Computed values

We ran DFT (r2SCAN) on monoclinic Ga3P2As in Cc and found that its volume is 21.0 A^3/atom.
When orthorhombic RbLi2Br2Cl in Imm2 is calculated with DFT (r2SCAN), the volume is 26.1 A^3/atom.
We ran DFT (r2SCAN) on orthorhombic ScAgGa in Immm and found that its volume is 18.4 A^3/atom.
Experiment gives K2CuNbS4 (Fddd) a volume of 26.50 Å³/atom (diffraction). We ran DFT (r2SCAN) on orthorhombic K2CuNbS4 in Fddd and found that its volume is 26.5 A^3/atom.
We ran SevenNet-l3i5 (machine-learned potential) on orthorhombic Ti3Ir2NiInAl2 in Amm2 and found that its volume is 15.3 A^3/atom.
When triclinic Co3NiPt4 in P1 is calculated with DFT (r2SCAN), the volume is 13.3 A^3/atom.
We ran PET-OMat-S (machine-learned potential) on BaHfP2 in R-3m and found that its volume is 24.7 A^3/atom.
When orthorhombic LiSnBr3 in Cmc21 is calculated with vdW-DF2, the volume is 34.3 A^3/atom.
We ran OFR2 on rhombohedral Al2S3 in R-3c and found that its volume is 17.1 A^3/atom.
We ran SevenNet-l3i5 (machine-learned potential) on orthorhombic Ta12RhAuSb2 in Pmm2 and found that its volume is 18.2 A^3/atom.
We ran DFT (r2SCAN) on trigonal HfPt2O6 in P-31m and found that its volume is 11.4 A^3/atom.
When tetragonal Y2Ni2O5 in P42/m is calculated with DFT-PBEsol, the volume is 11.2 A^3/atom.
We ran PET-OMAD-S (machine-learned potential) on Cs2Tl2Te2S in P-1 and found that its volume is 40.6 A^3/atom.
When tetragonal YRh2GaSi in P4/nmm is calculated with DFT (r2SCAN), the volume is 16.9 A^3/atom.
When monoclinic Ca2IrGaO6 in C2/m is calculated with DFT-PBEsol, the volume is 11.2 A^3/atom.
We ran PET-OMAD-S (machine-learned potential) on monoclinic Mg2IrZn2 in C2/c and found that its volume is 15.3 A^3/atom.
We ran MACE-MPA-0 (machine-learned potential) on monoclinic ScGaO3 in C2/c and found that its volume is 12.1 A^3/atom.
When CsClF in I4/mmm is calculated with PET-MAD-S 1.6+D3(BJ) (machine-learned potential), the volume is 28.2 A^3/atom.
We ran rVV10 on tetragonal CaNbRh2 in P4/mmm and found that its volume is 18.7 A^3/atom.
When orthorhombic AlGaSbAs in Cmmm is calculated with PET-OMAD-S (machine-learned potential), the volume is 27.1 A^3/atom.
When Cu7In6 in R-3m is calculated with DFT (r2SCAN), the volume is 16.5 A^3/atom.
When monoclinic In3GaAlAsSb4 in Pm is calculated with DFT-PBEsol, the volume is 30.8 A^3/atom.
When RuRhPt2Al4 in P4mm is calculated with DFT (r2SCAN), the volume is 13.8 A^3/atom.
When MnCoB2 in Pmc21 is calculated with DFT (r2SCAN), the volume is 8.0 A^3/atom.
As measured, Cs2TaCl6 (Fm-3m) has a volume of 30.10 Å³/atom (200 K, diffraction). When trigonal Cs2TaCl6 in P-3m1 is calculated with PET-OMat-S (machine-learned potential), the volume is 32.8 A^3/atom.
We ran r2SCAN+rVV10 on tetragonal Fe3Co2Pd in P4/mmm and found that its volume is 12.1 A^3/atom.
We ran DFT-PBEsol on tetragonal ordered InP0.8As0.2 in I-4 and found that its volume is 25.8 A^3/atom.
We ran hybrid DFT (HSE06) on InMnF3 in C2/m (remark: not the ground state) and found that its volume is 18.9 A^3/atom.
When orthorhombic Sr3CaSc2Ag8Ge6 in Fmm2 is calculated with DFT-PBEsol, the volume is 21.4 A^3/atom.
When trigonal ZrSn2Se6 in P-31m is calculated with HSE06+D3, the volume is 27.0 A^3/atom.
We ran PET-OMat-S+D3(BJ) (machine-learned potential) on triclinic LiNaPb2Br4Cl2 in P1 and found that its volume is 29.1 A^3/atom.
When trigonal SrYAu2Zn2 in P-3m1 is calculated with PET-OMAD-S (machine-learned potential), the volume is 22.2 A^3/atom.